DFT results

compound  space group  system  theory  remark  electron affinity [eV]  experiment
α-germanium monosulfide  -  2D slab, 1 ML  PBE0@PBE  -  2.69  GeS (Pnma): electron affinity = 4.11 eV (photoemission ionisation energy minus band gap)
indium oxide (In2O3)  -  film with its surfaces parallel to the (0001) planes, approximately 10 Å thick  DFT-PBE  -  5.02  -
(11-20)-oriented SrIn2As2 surface  #194  8.6-Å-thick slab  DFT-PBEsol  -  3.46  -
Bi4Sb2Te3S6  -  2D slab  DFT-PBEsol  -  4.89  -
LiSbO2  #99  2D slab, 3L  DFT-r2SCAN  doubtful  3.27  -
ZnCdO2  -  film with its surfaces parallel to the (110) planes, approximately 9 Å thick, {100} in cubic notation  DFT-r2SCAN  -  4.51  -
orthorhombic PdS2  Pbca  sheet, 2 layers  DFT (LDA)  -  4.92  -
In2SeS  #156  2D slab, 4L  PBEsol+D3(BJ)  doubtful  4.86  -
MgZnSn6O8  -  2D slab  DFT-PBEsol  doubtful  2.81  -
(110)-oriented rock-salt magnesium oxide surface  -  19.3-Å-thick slab  DFT-r2SCAN  -  2.08  MgO (Fm-3m): electron affinity = 0.85 eV
gallium telluride (GaTe)  -  bismuth-on-tellurium substitution in a sheet, 1 out of 18  rSCAN  -  5.16  -
(010)-oriented AlGa3N4 surface  #8  7.9-Å-thick slab  DFT-PBE  -  3.77  -
silicon phosphide (SiP)  -  2D slab  LAK  -  3.73  -
NiWO4  P2/c  (001) surface, 9.8 Å film  DFT-r2SCAN  -  5.37  -
SiC  P-6m2  sheet, 2 layers  HSE06@PBE  doubtful  2.41  SiC (6H, P63mc): electron affinity = 3.8 eV
(001)-oriented orthorhombic perovskite sodium magnesium fluoride surface  -  10.7-Å-thick slab  rev-vdW-DF2  -  2.25  -
(11-20)-oriented ferroelectric lithium niobate surface  -  5.1-Å-thick slab  DFT-PBEsol  -  2.77  LiNbO3 (R3c): electron affinity = 1.5 eV
2H-tungsten disulfide  #194  2D slab, 3L  DFT-PBE  -  3.99  WS2 (R3m): electron affinity = 3.62 eV (film, 1 layer, inverse photoemission with UPS)
(100)-oriented Mg5ZnO6 surface  #12  6.3-Å-thick slab  DFT-PBEsol  -  2.05  -
Ga2PAs  P3m1  (11-20) surface, 5.9 Å film  DFT-PBEsol  -  4.61  -
Ge3SSeTe  #156  2D slab, 1 ML  DFT (LDA)  doubtful  5.66  -
LuScO2Br2  #99  2D slab, 1 ML  optB88-vdW  doubtful  4.31  -
(110)-oriented zinc-blende gallium phosphide surface  -  15.4-Å-thick slab  DFT-PBEsol  -  4.30  electron affinity = 3.74 eV ((110) face, photoemission ionisation energy less the band gap)
(11-20)-oriented CaTlScN2 surface  #160  6.8-Å-thick slab  DFT-PBE  -  2.33  -
(001)-oriented rock-salt aluminum nitride surface  -  6.1-Å-thick slab  DFT-PBEsol  -  1.66  AlN (P63mc): electron affinity = 1.9 eV
SnSSe  P3m1  sheet, 5 layers  HSE03  doubtful  5.62  -
(10-10)-oriented PbSnS2 surface  #166  8.3-Å-thick slab  DFT (LDA)  -  4.42  -
(010)-oriented Mg2SnS3 surface  #71  8.2-Å-thick slab  DFT-PBEsol  -  3.36  -
(001)-oriented alpha-cristobalite silica surface  -  5.3-Å-thick slab  HSE06@PBE  -  3.92  SiO2 (phase not stated): electron affinity = 0.9 eV
HfZrS4  #12  2D slab, 2L  rev-vdW-DF2  -  5.52  -
(10-10)-oriented Ge3Si surface  #186  H-terminated 7.0 Å slab  HSE06@PBE  -  3.28  -
zinc-blende CdSe  F-43m  (110) surface, 6.5 Å film  DFT-PBEsol  -  4.15  CdSe (wurtzite, P63mc): electron affinity = 4.95 eV (300 K)